According to PBEsol, Ca4Zn2N2BiSb (space group P4/mmm) has a volume of 19.9 Å3/atom.

According to r2SCAN+rVV10, InNbS₃ (indium niobium sulfide) (space group No. 11) has a DOS within ~0.2 eV of E_F of 0.204 states/eV per atom.

According to PET-OMat-S (machine-learned potential), the Mg-Ni-Sn compound MgNi₅Sn (space group No. 123) has a polycrystalline shear modulus in the Voigt-Reuss-Hill approximation of 43.51 GPa, an isotropic Young's modulus in the Voigt–Reuss–Hill (VRH) scheme of 117.5 GPa, an elastic stiffness constant C11 of 147.5 GPa, an elastic stiffness constant C12 of 120.7 GPa, an elastic stiffness constant C13 of 113.0 GPa and an elastic stiffness constant C33 of 189.8 GPa.

At the mBEEF level, ScInGaCrO6 (space group R3) (remark: doubtful: it includes the strain energy of another functional's geometry) shows a ΔH_f of -2.48 eV atom⁻¹.

According to r2SCAN, the U-Pt-Cu compound UPt₄Cu (space group No. 216) (remark: doubtful: the cells may be in different spin or electronic states, so their differences needn't come from the stated change) has a DOS within ~0.2 eV of E_F of 0.991 states/eV per atom.

According to r2SCAN+D3(BJ), VIrGe (vanadium iridium germanide) (space group No. 111) has a DOS within ~0.4 eV of E_F of 0.283 states/eV per atom.

At the vdW-DF-cx level, ScMnGe (space group Pnma) (remark: doubtful: it includes the strain energy of another functional's geometry) shows a ΔH_f of -0.58 eV atom⁻¹.

According to PET-OMat-S (machine-learned potential), 4H-silicon has a volume of 20.4 Å3/atom. As measured, Si (Fd-3m) has a volume of 20.02 Å³/atom (diffraction).

At the HSE06+D3 level, In₇GaTe₃Se₅ (space group No. 156) (at 3 GPa) shows a calculated smallest valence-to-conduction band gap at the same k-point of 0.773 eV.

According to TPSSh, SbRhF₆ (space group No. 148) has a calculated smallest valence-to-conduction band gap at the same k-point of 2.858 eV.

At the HSE06 level, the Co-Pt-Ni compound Co₂Pt₃Ni₂ (space group No. 107) (-1.2% uniaxial strain along [110]) (remark: doubtful: the cell isn't fully relaxed) shows a volume of 13.5 Å3/atom.

At the r2SCAN level, Y₂CoNi₃Si₄ (yttrium cobalt nickel silicide) (space group No. 115) shows a DOS within ~0.2 eV of E_F of 0.392 states/eV per atom, a spin polarization near the Fermi level of 13.80 % and a highest spin moment of any atom of 0.836 μ_B.